Compound	Space group	Case	lab value	Theory	Remark	Result
ordered Mg0.5Zn0.5S	P-4m2	-	-	GGA-PBE	-	mean electronic relative permittivity 4.893; long-wavelength refractive index (mean over directions) 2.212; birefringence (extraordinary less ordinary index) -0.034
SrPtGe3	I4mm	-	a = 4.486, c = 10.136 Å (X-ray powder diffraction)	GGA-PBEsol	-	lattice constant a 4.482 Å; lattice constant c 10.10 Å
rutile SnO2	P42/mnm	N substituting for O, under -0.8% of biaxial strain in the (001) plane, 1 in 16	-	GGA-PBEsol	-	net spin moment of the cell 1 μB
In2GaAl5N8	P3m1	neutral aluminum vacancy defect (Vac(Al)) (site 5 of 5), 48 atoms per supercell, pure elements as reference	-	GGA-PBE	-	formation energy 8.37 eV
zirconium nitride	-	thin film exposing the (10-10) face, roughly 11 Å in thickness, outermost N sites occupied by As	-	GGA-PBEsol	-	work function 4.88 eV
chromium dioxide	-	thin film exposing the (001) face, roughly 7 Å in thickness, outermost O sites occupied by S	-	GGA-PBE	-	net magnetic moment 0.67 μB per atom
D019 yttrium trialuminide	P63/mmc	(0001) face, 6.8 Å slab	-	PET-MAD-S 1.6 (machine-learned potential)	-	surface energy 1.24 J/m²
Al4As2PSb	Pm	-	-	PET-MAD-S 1.6 (machine-learned potential)	-	volume 23.9 Å³ per atom
wurtzite aluminum phosphide	P63mc	(11-20) face, 3.9 Å slab	-	DFT-LDA	-	ionization potential 5.93 eV
rubidium ozonide	I4/mcm	-	-	SevenNet-l3i5 (machine-learned potential)	-	formation energy -0.64 eV per atom
Y2ScAl3N6	Pmmm	-	-	DFT-LDA	doubtful: it includes the strain energy of another functional's geometry	energy of mixing from YSc2N3 and YAl2N3 in the Pmmm structure 107.8 meV/atom
BVCGe	R3m	-	-	PBE+D3(BJ)	-	theoretical band gap 0.00 eV
ruthenium	-	(0001) face, 10.7 Å slab	-	r2SCAN meta-GGA	-	surface energy 2.84 J/m²
indium	P63/mmc	-	-	PBEsol+D3(BJ)	doubtful	mean Fermi velocity 11.05 10⁵ m/s
hexagonal close-packed iridium	-	(0001) face, 11.1 Å slab	-	vdW-DF-C09	-	density of states within about 0.2 eV of the Fermi level 1.123 states/eV per atom
Mg4SnGeSi2N8	P1	-	-	rVV10	-	hole mass (harmonic mean over directions) 1.732 m_e
wurtzite magnesium oxide	-	neutral oxygen interstitial (O(i)), cell size N_atoms = 36	undoped MgO (Fm-3m): band gap 7.83 eV	GGA-PBEsol	-	theoretical widest gap near the Fermi level 3.182 eV; theoretical gap between filled and empty levels 3.182 eV
PdAuIn4Sb4	C222	(010) face, 17.7 Å slab	-	GGA-PBEsol	-	density of states within about 0.2 eV of the Fermi level 0.439 states/eV per atom
Cd2AlGa3S8	C2	-	-	SevenNet-0 (machine-learned potential)	-	volume 23.6 Å³ per atom
ordered W0.5Mo0.5Se2	Pmma	2D sheet, 2L	-	optB88-vdW	doubtful	mean electron effective mass 0.71 electron masses
ordered Mg0.5Cd0.5	-	thin film exposing the (110) face, roughly 8 Å in thickness, outermost Cd sites occupied by Pb	-	GGA-PBE	-	mean distance to the nearest neighbour 2.992 Å; height between the outermost atoms 7.180 Å; distance from a replaced site to the nearest atom of the rest of the film 3.024 Å
PtSeTe	P3m1	neutral Te-on-Pt antisite, 27-atom cell, from the pure elements	-	GGA-PBE	doubtful: it includes the strain energy of another functional's geometry	formation energy 1.99 eV
MnS	I-4m2	neutral S interstitial, 32-atom cell, Mn-rich	-	DFT-LDA	doubtful: it includes the strain energy of another functional's geometry	formation energy 2.11 eV
cesium strontium bromide	Pnma	(100) face, 16.8 Å slab	-	PBE+D4	doubtful: it includes the strain energy of another functional's geometry	surface energy 0.28 J/m²